PbSi2N4 (Pm) by PET-MAD-S 1.6 (machine-learned potential) → bulk modulus 151 GPa
CdTe by PET-OMAD-S (machine-learned potential) → bulk modulus 41 GPa; vs observed: bulk modulus = 42.4 GPa (cubic, 298 K)
Zr2Se3S (Cm) by SevenNet-l3i5+D3(BJ) (machine-learned potential) → bulk modulus 38 GPa
NbAs (I41md) by MACE-MPA-0 (machine-learned potential) → bulk modulus 177 GPa; vs observed: bulk modulus = 179.6 GPa (tetragonal, powder, 300 K, high-pressure XRD)
NiAu3 (Pm-3m), at the lattice parameters of Pt3Ni by DFT-PBEsol → bulk modulus 305 GPa
ordered In0.5Ga0.5N (P-4m2) by DFT-PBEsol → bulk modulus 160 GPa
Ga4SbAs3 (P-43m), on the lattice of In4SbAs3 by MACE-MPA-0 (machine-learned potential) → bulk modulus 20 GPa
Co3Pt3Fe2 (P4mm) by PET-OMat-S (machine-learned potential) → bulk modulus 149 GPa
Sb2S3 (R-3m) by PET-OMAD-S+D3(BJ) (machine-learned potential) → bulk modulus 47 GPa; vs observed: Sb2S3 (Pnma): bulk modulus = 26.9 GPa
BaGeO3 (Amm2) by AM05 → bulk modulus 67 GPa
In4C3 (R-3m) by SevenNet-0 (machine-learned potential) → bulk modulus 134 GPa
AgGeF6 (P-1) by DFT (LDA) (remark: doubtful) → bulk modulus 57 GPa
AuCd (Pm-3m), on the lattice of AuZn by DFT-PBEsol → bulk modulus 293 GPa
ZrMoMnOs (I-4m2) by PET-OMat-S (machine-learned potential) → bulk modulus 189 GPa
TiSiO4 (F-43m), on the lattice of ZrSiO4 by DFT-PBE → bulk modulus 61 GPa
AlCoNb2S2 (Pm) by PET-OMat-S (machine-learned potential) → bulk modulus 144 GPa
AgNi (P-6m2) by DFT (LDA) → bulk modulus 180 GPa
VSiC2 (P3m1) by PET-OMat-S (machine-learned potential) → bulk modulus 196 GPa
TaNbN2 (P-6m2) by DFT-PBEsol → bulk modulus 353 GPa
Al5Ni3Co2 (Cmmm) by PET-OMat-S (machine-learned potential) → bulk modulus 163 GPa
simple cubic Bi by DFT (LDA) → bulk modulus 56 GPa; vs observed: Bi (R-3m): bulk modulus = 30 GPa
W2VCN2 (P3m1) by PET-OMat-S (machine-learned potential) → bulk modulus 341 GPa
rock-salt BiY (Fm-3m) by MACE-MPA-0 (machine-learned potential) → bulk modulus 52 GPa
Au3SbS3 (R3c) by PET-OMat-S+D3(BJ) (machine-learned potential) → bulk modulus 48 GPa
TiN, at the lattice parameters of ZrN by DFT-PBE → bulk modulus 84 GPa; vs observed: unstrained TiN (rock-salt, Fm-3m): bulk modulus = 318 GPa
Hf2Lu2O7 pyrochlore by MACE-MPA-0 (machine-learned potential) → bulk modulus 193 GPa
Nb2CSb MAX phase (P63/mmc) by DFT-PBEsol → bulk modulus 190 GPa
Ta2Mo (P-3m1) by PET-OMat-S (machine-learned potential) → bulk modulus 208 GPa
Ga8N5P3 (P3m1) by PET-OMAD-S+D3(BJ) (machine-learned potential) → bulk modulus 130 GPa
Ta4C3N (Pm-3m) by PET-OMAD-S (machine-learned potential) → bulk modulus 309 GPa
purple plague (Al2Au), at the lattice parameters of AuGa2 by DFT-PBEsol → bulk modulus 92 GPa
ordered Sn0.5Ge0.5 (P6_3mc) by PET-OMat-S (machine-learned potential) → bulk modulus 45 GPa